Simulation summary

DFT-PBE run on ordered Ga0.5Al0.5 (R-3m), strained +3% in shear between [1-100] and [0001] finished: density of states within about 0.2 eV of the Fermi level = 0.410 states/eV per atom, mean Fermi velocity = 14.18 10⁵ m/s, energy relative to the unstrained cell = 0.588 meV/atom, shear stress = 0.201 GPa
DFT-PBEsol run on beta-trisilicon tetranitride (P63/m), +0.8% biaxial strain parallel to (11-20) (remark: without LO-TO splitting) finished: highest zone-center phonon = 1027 cm-1 [lab value: unstrained Si3N4 (P63/m): highest zone-centre phonon 1047 cm⁻¹ (Raman)]
PET-MAD-S 1.6 (machine-learned potential) run on ZrHfO4 (I-4m2), +1.5% biaxial strain in the (001) plane finished: energy relative to the unstrained cell = 5.334 meV/atom, mean in-plane stress, positive in tension = 4.019 GPa
DFT-PBE run on SnSi2C3 (Imm2) finished: calculated smallest direct gap = 1.192 eV
DFT-PBEsol run on IrSn2 (Fm-3m) finished: density of states within about 0.2 eV of the Fermi level = 0.437 states/eV per atom, mean Fermi velocity = 7.581 10⁵ m/s
GFN1-xTB (tight binding) run on 6H-SiC (P63mc), +1.6% biaxial strain in the (0001) plane, other dimensions held finished: energy relative to the unstrained cell = 9.134 meV/atom, mean in-plane stress, positive in tension = 7.821 GPa
DFT-r2SCAN run on Mo2Nb2CN3 (I4/mmm), at 10 gigapascals finished: lattice constant a = 4.326 Å, lattice constant c = 8.749 Å, density = 8.757 g/cm³, mean distance to the nearest neighbour = 2.154 Å
DFT-PBEsol run on Hf3Ge3N8 (R3) finished: lowest optical phonon at the zone centre (negative if imaginary) = 36.23 cm⁻¹, mean electronic relative permittivity = 6.738, long-wavelength refractive index (mean over directions) = 2.596
DFT-PBE run on Sn2GePb2 (R3m) finished: formation energy = 0.16 eV/atom
MACE-MPA-0 (machine-learned potential) run on Nb2Mo4Co7 (R3m) finished: volume = 13.0 Å³/atom
DFT-r2SCAN run on LaTi2S4I (P4/mmm) finished: density of states within about 0.2 eV of the Fermi level = 0.555 states/eV per atom
r2SCAN+D3(BJ) run on Bi2Sb4Te9 (P-3m1), -1.5% biaxial strain in the (0001) plane finished: energy relative to the unstrained cell = 3.561 meV/atom, mean in-plane stress, positive in tension = -1.147 GPa
DFT-r2SCAN run on Cr4GeS8 (F-43m), at the lattice parameters of V4GeS8 (remark: doubtful) finished: density of states within about 0.4 eV of the Fermi level = 0.163 states/eV per atom, spin polarisation near the Fermi level = 54.41 %
DFT-PBEsol run on CdTiN2 (R-3m), +1.6% biaxial strain parallel to (0001) finished: lattice constant a = 3.149 Å, lattice constant c = 15.90 Å, density = 6.869 g/cm³, mean distance to the nearest neighbour = 2.182 Å, shortest distance from N to its first shell of neighbours = 2.105 Å, longest distance from N to its first shell of neighbours = 2.105 Å
DFT-PBE run on CdS (Fm-3m), on the lattice of CaS finished: mean distance to the nearest neighbour = 2.858 Å, mean distance from the Cd site to its 6 nearest neighbours = 2.858 Å
DFT-PBE run on Heusler Ru2FeSn finished: largest spin moment on one atom = 3.107 μB, Drude plasma energy (mean over directions) = 4.287 eV, resistivity times mean free path, ρλ (mean over directions) = 14.27 10⁻¹⁶ Ω m² [lab value: ordered moment 3.16 μB (for Fe, 15 K, neutron powder diffraction)]
GLLB-SC run on Li2SrGeS4 (I-42m), +0.8% biaxial strain parallel to (001) finished: electron effective mass = 0.48 m_e
DFT-PBEsol run on VCoSi (Amm2), +3% biaxial strain parallel to (001) finished: volume = 11.9 Å³/atom [lab value: unstrained VCoSi (Pnma): volume 12.23 Å³/atom (293 K, diffraction)]
DFT-PBE run on ordered PbGe0.5Sn0.5 (P3m1) finished: volume = 36.3 Å³/atom
DFT-PBEsol run on antiperovskite Fe2Ni2N (P4/mmm), -2.4% biaxial strain parallel to (001) finished: magnetic moment = 1.25 μB/atom
DFT-PBEsol run on HgBa2CoO4 (P4/mmm), +1.5% axial strain along [100] at fixed cross-section finished: magnetic moment = 0.23 μB/atom
DFT-r2SCAN run on In3N2As (P3m1) finished: density of states within about 0.2 eV of the Fermi level = 0.152 states/eV per atom
DFT-PBEsol run on Cu3Co3O8 (R-3m) finished: density = 6.162 g/cm³, mean distance to the nearest neighbour = 1.864 Å, lattice constant a = 5.693 Å, lattice constant c = 14.27 Å, mean distance from the Cu site to its 6 nearest neighbours = 2.016 Å
PET-OMAD-S (machine-learned potential) run on LiAsF6 (R-3) finished: volume = 12.3 Å³/atom